DFT results

Q: What does LDA give for hcp Au in P6_3/mmc (+1% biaxial strain in the (11-20) plane)?
A: The density of states within about 0.2 eV of the Fermi level is 0.312 states/eV per atom.

Q: What does PBEsol give for WMo intermetallic in Ama2?
A: The lattice constant a is 4.996 Å, the lattice constant b is 7.099 Å, the lattice constant c is 7.101 Å, the density is 14.76 g/cm³, the mean distance to the nearest neighbour is 2.578 Å and the shortest distance from W to another atom is 2.509 Å.

Q: What does SevenNet-l3i5+D3(BJ) (machine-learned potential) give for ScAlO3 in Cm (+1% biaxial strain in the (100) plane)?
A: The energy relative to the unstrained cell is 0.908 meV/atom and the mean in-plane stress, positive in tension is 1.315 GPa.

Task: estimate the CHGNet 0.3.0 (machine-learned potential) result for hexagonal Y2O3 in P-3m1 (+2% biaxial strain in the (10-10) plane).
Answer: energy relative to the unstrained cell 2.335 meV/atom and mean in-plane stress, positive in tension 1.772 GPa

Q: What does MACE-MPA-0 (machine-learned potential) give for the gallium aluminum oxide GaAlO3 in Cc?
A: The formation energy is -2.53 eV/atom.

Task: estimate the PBEsol result for ZrWO5 in Pmn21 (+2.4% biaxial strain in the (010) plane).
Answer: longest distance from O to its first shell of neighbours 2.098 Å and strain normal to the (010) plane -1.231 %

Q: What does GW (G₀W₀@PBE) give for alpha-MgCl2 in R-3m (at 4 GPa)?
A: The calculated band gap is 8.21 eV.
In the lab, MgCl2 (R-3m) at ambient pressure shows a band gap of 9.2 eV.

Task: estimate the PBE result for AuScZn2 intermetallic in Fm-3m.
Answer: volume 16.5 Å³/atom

Task: estimate the SevenNet-0 (machine-learned potential) result for Sn4S5Se3 in Cm.
Answer: lowest optical phonon at the zone centre (negative if imaginary) 35.93 cm⁻¹

Task: estimate the PBE result for hcp Ru.
Answer: density of states within about 0.2 eV of the Fermi level 0.818 states/eV per atom and mean Fermi velocity 6.684 10⁵ m/s

Task: estimate the PBEsol result for a two-dimensional crystal of tin copper oxide SnCuO2 (+1.5% uniaxial strain in its plane, at right angles to a shortest lattice vector) (remark: doubtful).
Answer: density of states within about 0.2 eV of the Fermi level 0.268 states/eV per atom

Task: estimate the PET-OMAD-S (machine-learned potential) result for InGa2BAs4 in Pm.
Answer: bulk modulus 69 GPa

Q: What does SevenNet-0 (machine-learned potential) give for Ga2Se3 in R-3c (at 1 GPa)?
A: The volume is 22.9 Å³/atom.
Measurements on Ga2Se3 (Cc) at ambient pressure find a volume of 24.56 Å³/atom (diffraction).

Q: What does PBE give for Li2PdIn intermetallic in F-43m (+1% uniaxial strain along [111])?
A: The volume is 16.5 Å³/atom.

Task: estimate the HSEsol+SOC result for ScInN2 in R-3m (+3% uniaxial strain along [0001]).
Answer: calculated smallest direct gap 3.044 eV

Q: What does PET-MAD-S 1.6 (machine-learned potential) give for aphthitalite (NaK3S2O8)?
A: The volume is 14.4 Å³/atom.
When it is measured, the volume is 14.59 Å³/atom (diffraction).

Task: estimate the PBE result for Na4B2O5 in C2/c (-1% biaxial strain in the (100) plane).
Answer: volume 11.7 Å³/atom
As measured, unstrained Na4B2O5 (C2/c) has a volume of 11.42 Å³/atom (diffraction).

Task: estimate the GFN1-xTB (tight binding) result for ZrSi4C5 in R3m.
Answer: mean electron effective mass 2.20 m_e

Q: What does r²SCAN give for FePtPd2 intermetallic in Fm-3m (at 6 GPa)?
A: The volume is 14.3 Å³/atom.

Task: estimate the GFN1-xTB (tight binding) result for the gallium aluminum phosphide Ga2AlP3 in P3m1 (+2% uniaxial strain along [0001], other dimensions held).
Answer: energy relative to the unstrained cell 3.602 meV/atom and uniaxial stress, positive in tension 2.573 GPa

Q: What does PBE0 give for the cadmium zinc oxide CdZnO2 in P3m1 (+3% shear strain between [0001] and [1-100]) (remark: doubtful: it includes the strain energy of another functional's geometry)?
A: The energy relative to the unstrained cell is 1.002 meV/atom.

Task: estimate the PBE+D3(BJ) result for Re2SSe3 in P-3m1.
Answer: density of states within about 0.4 eV of the Fermi level 0.687 states/eV per atom, shear modulus (Hill average) 33.68 GPa, Young's modulus (Hill average) 80.71 GPa, elastic constant C11 118.7 GPa, elastic constant C12 -12.21 GPa and elastic constant C13 30.81 GPa

Q: What does RPBE give for the zinc sulfide ZnS in P6_3mc (at 12 GPa)?
A: The volume is 18.2 Å³/atom.
Experiment gives ZnS (4-layer polytype, P63mc) at ambient pressure a volume of 19.81 Å³/atom (diffraction).

Task: estimate the TPSS result for the samarium ruthenium silicide SmRuSi in P4/nmm (remark: doubtful: it includes the strain energy of another functional's geometry).
Answer: formation energy -0.72 eV/atom

Q: What does r²SCAN give for α-MgSO4?
A: The formation energy is -2.15 eV/atom.
Experiment gives MgSO4 (Cmcm) a formation enthalpy of -2.2195 eV/atom (298 K).

Q: What does LAK give for Sn2GeSi in P-4m2 (+1% uniaxial strain along [110], other dimensions held)?
A: The energy relative to the unstrained cell is 0.849 meV/atom and the uniaxial stress, positive in tension is 0.916 GPa.

Q: What does PBEsol give for TaCoW2 intermetallic in F-43m (+1% biaxial strain in the (001) plane) (remark: not the ground state)?
A: The density is 16.73 g/cm³, the mean distance to the nearest neighbour is 2.696 Å, the shortest distance from W to its first shell of neighbours is 2.696 Å, the longest distance from W to its first shell of neighbours is 2.696 Å and the strain normal to the (001) plane is -1.127 %.

Q: What does PBEsol give for wurtzite BeS in P6_3mc?
A: The calculated band gap is 3.44 eV.
In the lab, BeS (F-43m) shows a band gap of 5.5 eV.

Q: What does Tersoff (force field) give for Ge7Si in Amm2 (+4.5% shear strain between [001] and [100])?
A: The lowest optical phonon at the zone centre (negative if imaginary) is 107.3 cm⁻¹.

Task: estimate the r2SCAN+rVV10 result for HNiO2 in C2/m.
Answer: density of states within about 0.4 eV of the Fermi level 0.222 states/eV per atom and largest spin moment on one atom 0.763 μB

Task: estimate the LDA result for the potassium copper arsenide K3Cu3As2 in R-3m.
Answer: mean electron effective mass 0.29 m_e

Task: estimate the SevenNet-0 (machine-learned potential) result for ZnCd2SeTe2 in Imm2 (+1% biaxial strain in the (100) plane).
Answer: volume 32.1 Å³/atom